Ru4SiAs (P21/m, monoclinic) by DFT (PBE) → calculated bandgap energy 0.0 eV
Au2CaO4 (I41/a, tetragonal) by HSE06 hybrid DFT → calculated bandgap energy 3.4 eV
Zn5Cu2Pt13 (P4/mmm, tetragonal) by r2SCAN meta-GGA → calculated bandgap energy 0.0 eV
BiSbBr6 (R3, rhombohedral) by HSE06+D3 → calculated bandgap energy 3.1 eV
Mg2CaF6 (Pnma, orthorhombic) by HSE06 hybrid DFT → calculated bandgap energy 9.5 eV
TiGeTe (P4/nmm, tetragonal) by r2SCAN meta-GGA → calculated bandgap energy 0.0 eV
NaSnN (P63mc) by HSE06+D3 → calculated bandgap energy 2.0 eV
VNbO2F6 (Amm2, orthorhombic) by r2SCAN+rVV10 → calculated bandgap energy 2.9 eV
K3Ag3Bi2 (R-3m) by r2SCAN+rVV10 → calculated bandgap energy 1.2 eV
BaBr2·2H2O (P4/nmm, tetragonal) by DD-r2SCANH with spin-orbit coupling → calculated bandgap energy 7.0 eV
Ba3MgNb2O9 (P-3m1) by DD-r2SCANH with spin-orbit coupling → calculated bandgap energy 5.1 eV
GaInS3 (Cmc21, orthorhombic) by HSE06 hybrid DFT → calculated bandgap energy 2.8 eV [observed: GaInS3 (P61): band gap 2.73 eV (imaging spectroscopic ellipsometry)]
RhGaCl6 (Fdd2, orthorhombic) by DD-r2SCANH with spin-orbit coupling → calculated bandgap energy 4.6 eV
Tl3SbTeS2 (P212121, orthorhombic) by HSE06+D3 → calculated bandgap energy 1.4 eV
SnPbI4 (C2/m, monoclinic) by HSE06 hybrid DFT → calculated bandgap energy 2.6 eV
Sc6WO12 (R-3) by HSE06 hybrid DFT → calculated bandgap energy 4.8 eV
La3W2N6 (I4/mmm) by r2SCAN meta-GGA → calculated bandgap energy 0.0 eV
Zn3Li2S4 (P-4m2, tetragonal) by HSE06 hybrid DFT → calculated bandgap energy 3.6 eV
Sr(HSeO3)2 (P-1) by r2SCAN+rVV10 → calculated bandgap energy 4.7 eV
TaON (P213) by r2SCAN meta-GGA → calculated bandgap energy 2.9 eV [observed: TaON (P21/c): band gap 2.5 eV]
InKO2 (R-3m, rhombohedral) by HSE06 hybrid DFT → calculated bandgap energy 3.7 eV
NdSBr (P21/c) by HSE06 hybrid DFT (remark: 4f levels left out) → calculated bandgap energy 3.5 eV
CuYTe2 (Pnma, orthorhombic) by HSE06 hybrid DFT → calculated bandgap energy 1.2 eV [observed: CuYTe2 (low-temperature trigonal, P-3m1): band gap 0.6 eV (ceramic)]
cesium hexafluoroplatinate(IV) (Fm-3m, cubic) by PBE0 → calculated bandgap energy 5.9 eV
Ca2Zr3S8 (R-3m) by DFT (PBEsol) → calculated bandgap energy 1.0 eV
B1 lithium hydride, start: r²SCAN by GW (G₀W₀@r2SCAN) → calculated bandgap energy 5.5 eV
Be2TeSe (I-42d, tetragonal) by HSE06+D3 → calculated bandgap energy 2.8 eV
PdCa2F6 (Cmce, orthorhombic) by HSE06 hybrid DFT → calculated bandgap energy 3.8 eV
spinel Ir2CuS4 by HSE06 hybrid DFT → calculated bandgap energy 0.0 eV [observed: Ir2CuS4 (triclinic charge-ordered low-temperature phase, P-1): band gap 0.15 eV (single crystal, infrared reflectance)]
RbPb2Cl5 (I4/mcm) by HSE06 hybrid DFT → calculated bandgap energy 4.7 eV [observed: RbPb2Cl5 (monoclinic, P21/c): band gap 4.83 eV]
AgBaP (P4/nmm, tetragonal) by HSE06 hybrid DFT → calculated bandgap energy 0.1 eV
TaUO5F (P-1, triclinic) by HSE06 hybrid DFT → calculated bandgap energy 4.0 eV